First-principles data

With r2SCAN, we obtain for Mo2VTa in No. 123 a Ta 5d orbital occupancy per atom of 3.9, a barycentre of the filled part of the Ta 5d band referenced to the Fermi energy of -2.18 eV, a V 3d orbital occupancy per atom of 3.8, a barycentre of the filled part of the V 3d band referenced to the Fermi energy of -1.49 eV, a Mo 4d orbital occupancy per atom of 5.3 and a barycentre of the filled part of the Mo 4d band referenced to the Fermi energy of -2.05 eV.
Calculations on V2OF4 in No. 15 with r2SCAN+U yield a density-of-states mass of conduction electrons of 17 mₑ, an effective density of states in the conduction band at 300 K of 1.7e+21 cm⁻³, an E(next same-spin CB) − E(lowest CB) of 0.00 eV, a m_h of 32 mₑ, a valence band DOS mass of 22 mₑ and a N_V (300 K) of 2.5e+21 cm⁻³.
Calculations on CuLaSe2 in No. 10 with r2SCAN+rVV10 yield a volume of 25.4 Å³ per atom. Experimentally, CuLaSe2 (P21/c) has a volume of 23.06 Å³/atom (diffraction).
Calculations on U2MnRb2S6 in No. 12 with r2SCAN+rVV10 yield a first-neighbor distance r(Mn–S) of 2.62 Å, a first-neighbor distance r(U–S) of 2.70 Å and a first-neighbor distance r(Rb–S) of 3.30 Å.
Calculations on VTlF2 in No. 166 with r2SCAN+U+rVV10 yield a net spin moment of 0.00 Bohr magnetons per atom.
With r2SCAN, we obtain for Al2CaLi2Ge2 in No. 166 an Al 3p orbital occupancy per atom of 2.3, a barycentre of the filled part of the Al 3p band referenced to the Fermi energy of -4.32 eV, a Ge 4s orbital occupancy per atom of 1.4, a barycentre of the filled part of the Ge 4s band referenced to the Fermi energy of -9.26 eV, a Ge 4p orbital occupancy per atom of 3.6 and a barycentre of the filled part of the Ge 4p band referenced to the Fermi energy of -3.28 eV.
With r2SCAN+U, we obtain for NbMnSr2O6 in No. 62 a net spin moment of 0.00 Bohr magnetons per atom.
With r2SCAN, we obtain for RuTi2Zr in No. 123 an interband contribution to ε_2 at 3 eV of 20 and an interband contribution to ε_2 at 5 eV of 9.0.
Calculations on AgPdI3O9 in No. 2 with r2SCAN yield a m_e* of 4.80 mₑ.
With r2SCAN, we obtain for MgNi6Zn5 in Immm a volume of 11.8 Å³ per atom.
Calculations on AgTmSi in No. 189 with r2SCAN (remark: metallic, and in good metals electrons carry most of the heat) yield a ratio of bulk modulus to shear modulus of 1.58, a v_l of 4.60 km/s, a transverse wave speed c_T of 2.69 km/s, a mean acoustic wave velocity of 2.99 km/s, a Θ_D of 332 K and a glass limit of κ_lat of 0.77 W m⁻¹ K⁻¹.
Calculations on K5Pb3As3 in Pnma with HSE06 yield a calculated electronic band gap of 1.17 eV.
Calculations on CuPdBaSb2 in No. 129 with r2SCAN yield a free-carrier plasma frequency of 3.88 eV, a Fermi-surface rms average of v_F of 5.87 ×10⁵ m/s, a ρλ of 20.5 ×10⁻¹⁶ Ω m², a minimum plasma frequency of 2.74 eV, a maximum plasma frequency of 4.34 eV and a resistivity × MFP along the best axis of 17.0 ×10⁻¹⁶ Ω m².
Calculations on Ti4CoNiP2 in Pm with r2SCAN yield a formation energy from the elements of -0.91 eV/atom.
With r2SCAN, we obtain for Zn5Ir2La5 in No. 12 a mean net atomic charge of La from Bader analysis of 1.31 e, a mean net atomic charge of Ir from Bader analysis of -1.68 e and a mean net atomic charge of Zn from Bader analysis of -0.64 e.
With r2SCAN, we obtain for In2PtY in No. 63 an In 5p orbital occupancy per atom of 2.2 and a barycentre of the filled part of the In 5p band referenced to the Fermi energy of -3.07 eV.
With r2SCAN+rVV10, we obtain for Bi2Te2Se in No. 11 a ratio of bulk modulus to shear modulus of 3.31, a v_l of 2.56 km/s, a transverse wave speed c_T of 1.19 km/s, a mean acoustic wave velocity of 1.34 km/s, a Θ_D of 124 K and a glass limit of κ_lat of 0.27 W m⁻¹ K⁻¹.
With r2SCAN, we obtain for the 155Gd Mössbauer spectrum of GdPtF7 in P21/c a Gd Mössbauer isomer shift with respect to a source in SmPd3 of 0.63 mm/s, a nuclear quadrupole coupling constant of gadolinium of -4.64 mm/s, an electric field gradient (EFG) V_zz at gadolinium nuclei of -10.5 ×10²¹ V/m² and an EFG asymmetry (Gd) of 0.23.
Calculations on PuH2Br6 in C2/c with r2SCAN+rVV10 yield a mean Bader basin volume V_Bader of Pu of 19.5 Å3, a mean Bader basin volume V_Bader of H of 5.8 Å3 and a mean Bader basin volume V_Bader of Br of 37.8 Å3.
Calculations on PbP7 in P21/c with r2SCAN yield an electric field gradient (EFG) V_zz at lead nuclei of -22.0 ×10²¹ V/m² and an EFG asymmetry (Pb) of 0.03.
With r2SCAN, we obtain for YH3 (yttrium trihydride) in No. 225 an interband contribution to ε_2 at 0.5 eV of 16, an interband contribution to ε_2 at 0.75 eV of 8.2, an interband contribution to ε_2 at 1 eV of 6.5, an interband contribution to ε_2 at 1.25 eV of 6.4, an interband contribution to ε_2 at 1.5 eV of 7.0 and an interband contribution to ε_2 at 2 eV of 13.
Calculations on Cu2OF2 in Fddd with r2SCAN yield a bandgap pressure coefficient α_P of -20.1 meV/GPa, a calculated ∂E_g/∂(ln V) of 0.45 eV, a calculated slope of the minimum direct gap vs. ln(V/V_0) of 0.32 eV, a logarithmic derivative of the magnetic moment with respect to volume of 0.14 and a B of 22.1 GPa.
Calculations on Zn3Au2Y in No. 191 with r2SCAN yield an Y 4d orbital occupancy per atom of 2.5, a barycentre of the filled part of the Y 4d band referenced to the Fermi energy of -2.49 eV, an Au 5d orbital occupancy per atom of 9.7, a barycentre of the filled part of the Au 5d band referenced to the Fermi energy of -5.27 eV, a Zn 3d orbital occupancy per atom of 10 and a barycentre of the filled part of the Zn 3d band referenced to the Fermi energy of -7.64 eV.
Calculations on CsEuFeO3 in Cmcm with r2SCAN+U yield a volume of 19.7 Å³ per atom.